r²SCAN run on Co2Ir3Zn3 (space group P-6m2) finished: volumetric mass density = 13.91 g/cc, formation energy with respect to competing phases = 137 meV/atom, cohesive energy = 4.45 eV/atom, DOS at EF = 0.58 per eV per atom
derived from HSE06, and from the study of self-trapping (r2SCAN+rVV10, with the carrier's self-interaction removed), with any spin-orbit correction run on GaNbSi22O48 (space group P1) finished: theoretical band gap (including any spin-orbit correction) minus the self-trapped hole level depth = 3.24 eV
r²SCAN run on Pt8GaAlGe6 (space group Pm) finished: magnetic moment = 0.0 Bohr magnetons per atom
r²SCAN run on Li6Gd2UN6 (space group P-31m), neutral V_N defect finished: change in net spin moment caused by a single vacancy = 1 Bohr magnetons
r2SCAN+rVV10 run on WC-type HfS finished: ΔHf = -1.7 eV/atom
r²SCAN run on W5TcAs12 (space group P-1) finished: tensile modulus = 224 GPa
HSE run on MgZrN2 (space group I4_1/amd) finished: theoretical VBM–CBM gap = 1.6 eV
r²SCAN run on Mo4AgB4Sb (space group I-42m) finished: volumetric mass density = 8.44 g/cc, cohesive energy = 5.61 eV/atom, DOS at EF = 0.38 per eV per atom
GGA-PBEsol run on Zr8AgAl2Pb4N4 (space group Pm) finished: rigidity modulus = 42 GPa, tensile modulus = 110 GPa
GGA-PBEsol run on orthorhombic ZnSnN2 (space group Pna2_1) finished: theoretical direct band gap = 0.15 eV
r²SCAN run on Co2RhPt2 (space group I4/mmm) finished: highest magnetic moment on any atom = 2.28 Bohr magnetons, saturation magnetic polarisation Js = 1.03 T, absolute value of the spin polarization at EF = 52 %, energy by which FM order is favored over the best competing order = 25.4 meV per magnetic atom
r²SCAN run on Ti4GaGe (space group P-6) finished: volumetric mass density = 5.62 g/cc, formation energy with respect to competing phases = 18 meV/atom, cohesive energy = 4.79 eV/atom, DOS at EF = 0.79 per eV per atom
r²SCAN run on Ca6Ni16Si7 (space group R3m) finished: volumetric mass density = 5.49 g/cc, formation energy with respect to competing phases = 65 meV/atom, cohesive energy = 4.58 eV/atom, DOS at EF = 0.51 per eV per atom
HSE run on BaI2 (space group P4_2/mnm) finished: magnetic moment = 0.0 Bohr magnetons per atom
r²SCAN run on Hf10RuSb5 (space group I422) finished: bulk modulus B = 133 GPa
r²SCAN run on Hg3Zn3Se4S2 (space group I-42d) finished: high-frequency dielectric constant ε∞ (r2SCAN) = 8.25
HSE run on Sr4Ca6(O2)(PO4)6 (space group P3) finished: theoretical direct band gap = 4.69 eV, theoretical electronic band gap Eg with SOC included = 4.68 eV
r²SCAN run on Sr2Am2O5 (space group Cmcm) finished: theoretical VBM–CBM gap = 0.0 eV
RPBE run on SnIr2Te2S (space group Pc), (010) surface finished: ΔE_C (RPBE) = 3.22 eV
r2SCAN+rVV10 run on GeSeS (space group I2_12_12_1) finished: magnetic moment = 0.0 Bohr magnetons per atom
r²SCAN run on ScCu4Au (space group F-43m), (211) surface finished: specific surface energy = 1.7 J m⁻²
r2SCAN+U run on WTeO6 (space group R-3) finished: atomic volume = 12 Å^3/atom
r²SCAN run on SrC2 (space group P4_2/mmc) finished: atomic volume = 20 Å^3/atom [experimental value: SrC2 (I4/mmm): volume = 19.09 Å³/atom (diffraction)]
r2SCAN+rVV10 run on TlGeTeO6 (space group P312) finished: ΔHf = -1.3 eV/atom
r²SCAN run on Ba3Pt7Au8 (space group Cmmm), (011) surface finished: specific surface energy = 1.1 J m⁻²
r²SCAN run on Sc6Pd16Ge7 (space group Fm-3m) finished: rigidity modulus = 54 GPa, tensile modulus = 143 GPa
HSE run on CaCdTe2O8 (space group P2/c) finished: theoretical VBM–CBM gap = 3.5 eV
r²SCAN run on Ta2ReCo (space group Fm-3m) finished: rigidity modulus = 114 GPa, tensile modulus = 297 GPa
r²SCAN run on YHfPd6 (space group P6_3/mmc) finished: magnetic moment = 0.0 Bohr magnetons per atom
r²SCAN run on AlZrTaO6 (space group P321) finished: ΔHf = -3.4 eV/atom
r²SCAN run on (111)-oriented CaWN2 surface (space group P2_1/m) finished: work function φ = 2.2 eV
r2SCAN+rVV10 run on LaGeSe3 (space group P2_1/c) finished: theoretical VBM–CBM gap = 1.8 eV